First-principles data

When SrC2-II [C2/c] is calculated with DFT-PBEsol, the calculated direct band gap is 2.324 eV.
When OsC$_4$O$_4$ [Ibam, #72] is calculated with rMGGAC, the calculated direct band gap is 2.674 eV.
We ran hybrid DFT (HSE06) on MgSrZnN$_2$ [I4mm, #107] and found that its calculated direct band gap is 1.054 eV.
When LaYO$_3$ [P$\bar{3}$m1, #164] (external pressure of 2.5 GPa) is calculated with GW (G0W0@r2SCAN), the calculated direct band gap is 5.506 eV.
We ran hybrid DFT (HSE06) on Cu3PSe4 [P-43m] (+1% biaxial strain in the (001) plane, other dimensions held) (remark: doubtful) and found that its calculated direct band gap is 0.673 eV. In the lab, unstrained Cu3PSe4 (Pmn21) shows a band gap of 1.35 eV (optical band gap).
We ran hybrid DFT (HSE06) on ScGaCO [R$\bar{3}$m, #166] (lattice parameters set to ScAlCO values) and found that its calculated direct band gap is 2.393 eV.
When FrKI2 [R-3m] is calculated with TPSS, the calculated direct band gap is 4.025 eV.
We ran hybrid DFT (HSE06) on Pb$_3$Sn$_2$S$_3$Se$_2$ [R3m, #160] (external pressure of 1 GPa) and found that its calculated direct band gap is 0.263 eV.
We ran DFT (LDA) on B$_2$PAs [P$\bar{4}$m2, #115] (external pressure of 12 GPa) and found that its calculated direct band gap is 1.232 eV.
When LuCuO$_2$ [R$\bar{3}$m, #166] (under biaxial strain of +2% in the (10$\bar{1}$0) plane, other dimensions fixed) is calculated with r2SCAN+D3(BJ)-ATM, the calculated direct band gap is 3.009 eV.
We ran hybrid DFT (HSE06) on Ba2SrCl6 [P-62m] (+1.5% shear strain between [1-100] and [0001]) and found that its calculated direct band gap is 5.611 eV.
We ran DFT (r2SCAN) on Tl$_2$BaSn$_2$Te$_4$ [C2/m, #12] and found that its calculated direct band gap is 1.018 eV.